First-principles data

compound; symmetry; case; functional; remark; result; lab value
S2ScTl(0001) surface; P6_3/mmc; -; r²SCAN; -; ionization potential (IP) 4.30 eV; -
CeSc6In9(BO3)16; R-3; -; HSE06; the magnetic order is undecided; "maximum on-site magnetic moment 0.94 Bohr magnetons; saturation magnetization 0.01 T"; -
FeAu2Al2; I4/mmm; (001) surface, slab: large; r²SCAN; -; meta-GGA (r2SCAN) adsorption energy for *F 0.57 eV; -
C2MgO6Sn; R-3; -; HSE06; -; average volume per atom 11.5 Å³ per atom; -
As2Cs2Ge; Ibam; -; r²SCAN; -; ΔEf -0.55 eV per atom; -
CsRu2Sb2(001) surface; I4/mmm; -; r2SCAN+rVV10; -; E_surf 0.43 J m⁻²; -
NiO7Y4; C2/m; -; r²SCAN; -; average volume per atom 12.7 Å³ per atom; -
CsNaSiAs2; C2/m; -; r2SCAN+rVV10; -; average volume per atom 29.1 Å³ per atom; -
Au2Ir3Te9; Cmcm; -; r²SCAN; -; "shear modulus G 26 GPa; Young's modulus of elasticity 71 GPa"; -
B15Co16; Cm; -; r²SCAN; -; "ρ 7.64 g/cm³; decomposition energy (negative if stable) 35 meV/atom; cohesive energy (E_coh) 5.68 eV per atom; total DOS at the Fermi energy 0.36 per eV per atom"; -
C2Hf3In2; R-3m; -; r²SCAN; -; net spin moment 0.00 μB/atom; -
AsOYZn; P4/nmm; -; HSE06; -; "computed minimum direct band gap 1.81 eV; computed SOC-corrected band gap 1.70 eV"; band gap = 1.9 eV (optical)